According to r²SCAN+U+rVV10, WSeF2 (Cmcm) has an E$_{form}$ of -1.57 eV atom⁻¹.

According to DFT (PBEsol), Co$_{20}$Al$_3$B$_6$ (Fm$\bar{3}$m, cubic) has a magnetization M of 0.60 Bohr magnetons per atom. Experiment gives it a saturation moment per atom of 0.41 μB (Cr23C6 type).

At the DFT (r2SCAN) level, Mn$_2$SnGe (Pmmn, orthorhombic) shows a magnetization M of 1.57 Bohr magnetons per atom.

According to DFT (r2SCAN), GaGe$_{14}$Bi(100) (F$\bar{4}$3m, cubic) has a γ$_{surf}$ of 0.90 J m-2.

According to DFT (r2SCAN), TiNbC2 (R-3m) has a density of 6.39 g/cc, a decomposition energy ΔE$_d$ (compound minus competing phases) of 7 meV/atom, an energy of cohesion of 7.43 eV atom⁻¹ and a Fermi-level density of states of 0.30 per eV per atom.

At the r²SCAN+rVV10 level, Zn$_2$SnSiN$_4$ (Pmn2$_1$, orthorhombic) shows an E$_{form}$ of -0.57 eV atom⁻¹.

At the DFT (r2SCAN) level, MgPt(201) (P2$_1$3, cubic) shows a γ$_{surf}$ of 1.25 J m-2.

According to r²SCAN+rVV10, Ni2HfZrS6 (Fdd2) has an E$_{form}$ of -1.20 eV atom⁻¹.

At the r²SCAN+U level, Fe$_3$ScO$_6$ (P2$_1$, monoclinic) shows an incompressibility of 173 GPa.

According to r²SCAN+rVV10, Co$_2$TeBr$_2$ (I$\bar{4}$m2, tetragonal) has a shear modulus G of 12 GPa and an elastic modulus (E) of 31 GPa.

At the DFT (r2SCAN) level, Lu$_3$CuO$_5$ (Pnma, orthorhombic) shows an E$_{form}$ of -3.26 eV atom⁻¹.

According to r²SCAN+rVV10, Y$_2$FeS$_4$ (P$\bar{1}$, triclinic) has a max. atomic moment of 3.15 Bohr magnetons, a saturation magnetization of 0.00 T, a modulus of the electron spin polarization P(E$_F$) of 0.00 % and a lowest energy among non-FM spin configurations, referenced to FM of -160 meV per magnetic atom.

At the r²SCAN+rVV10 level, Zr$_2$Te$_5$ (C2/m, monoclinic) shows an E$_{form}$ of -0.90 eV atom⁻¹.

According to DFT (r2SCAN), Cu$_5$AlO$_4$ (P4/mmm, tetragonal) has a magnetization M of 0.00 Bohr magnetons per atom.

According to DFT (r2SCAN), Sr$_2$YF$_7$ (R$\bar{3}$, rhombohedral) has a calculated bandgap of 7.68 eV.

According to DFT (r2SCAN), Mg$_3$GeO$_5$ (Cmcm, orthorhombic) has a V/N of 9.6 Å^3/atom.

At the r²SCAN+U level, CuTiO3 (Cc) shows a max. atomic moment of 0.70 Bohr magnetons, a saturation magnetization of 0.00 T and a lowest energy among non-FM spin configurations, referenced to FM of -3 meV per magnetic atom.

At the DFT (r2SCAN) level, K$_4$LiMn$_3$H$_{12}$ (Im$\bar{3}$m, cubic) shows a density of 2.29 g/cc, an energy of cohesion of 2.35 eV atom⁻¹ and a Fermi-level density of states of 0.122 per eV per atom.

At the DFT (r2SCAN) level, Y2Ti3B2 (Pmmn) shows a density of 4.71 g/cc, a decomposition energy ΔE$_d$ (compound minus competing phases) of 135 meV/atom, an energy of cohesion of 5.33 eV atom⁻¹ and a Fermi-level density of states of 0.86 per eV per atom.

At the DFT (r2SCAN) level, NaLaMgWO6 (F-43m) shows an incompressibility of 132 GPa.

At the DFT (r2SCAN) level, Hf$_3$PtC$_2$(170) (Cmcm, orthorhombic) shows an electron work function of 3.75 eV.

According to DFT (r2SCAN), BaSrY$_2$S$_5$ (Pnnm, orthorhombic) has a V/N of 26.5 Å^3/atom.

At the DFT (r2SCAN) level, Sr$_2$MgIn$_2$N$_4$ (C2/m, monoclinic) shows a density of 5.50 g/cc, a decomposition energy ΔE$_d$ (compound minus competing phases) of 58 meV/atom, an energy of cohesion of 3.82 eV atom⁻¹ and a Fermi-level density of states of 0.07 per eV per atom.

According to r²SCAN+rVV10, PbAu$_2$O$_5$ (Pmn2$_1$, orthorhombic) has a magnetization M of 0.00 Bohr magnetons per atom.

According to hybrid DFT (HSE06), CdAl$_2$GeAs$_4$ (I$\bar{4}$2m, tetragonal) has a calculated bandgap of 1.77 eV.

According to DFT (r2SCAN), MnCo$_2$Cu$_2$Be$_2$Ga (P4/mmm, tetragonal) has a shear modulus G of 100 GPa and an elastic modulus (E) of 247 GPa.

According to r²SCAN+U, ZnNiO$_3$ (R$\bar{3}$, rhombohedral) has a calculated minimum direct band gap of 1.47 eV.

According to r²SCAN+rVV10, a (0001)-oriented surface of pure-silica chabazite (SiO$_2$) (R$\bar{3}$m, rhombohedral) has a γ$_{surf}$ of 0.68 J m-2. Measurements on SiO2 (phase not stated) find a mean surface energy of 0.287 J/m² (surface free energy in vacuo).

At the r²SCAN+rVV10 level, SnMoO5 (C2/c) shows an E$_{form}$ of -1.90 eV atom⁻¹.

According to DFT (r2SCAN), LiMnAs (P4/nmm, tetragonal) has a max. atomic moment of 4.03 Bohr magnetons, a saturation magnetization of 0.00 T and a lowest energy among non-FM spin configurations, referenced to FM of -421 meV per magnetic atom. Experiment gives LiMnAs (P4/nmm) an ordered moment of 3.72 μB (for Mn, at 1.6 K, by neutron diffraction, on a powder).

At the r²SCAN+rVV10 level, Bi$_2$PdHfSe$_6$ (P$\bar{3}$m1, trigonal) shows a magnetization M of 0.00 Bohr magnetons per atom.

At the r²SCAN+U level, AgCuRhTiO$_4$ (Pm, monoclinic) shows a density of 6.63 g/cc, a decomposition energy ΔE$_d$ (compound minus competing phases) of 77 meV/atom and a Fermi-level density of states of 0.11 per eV per atom.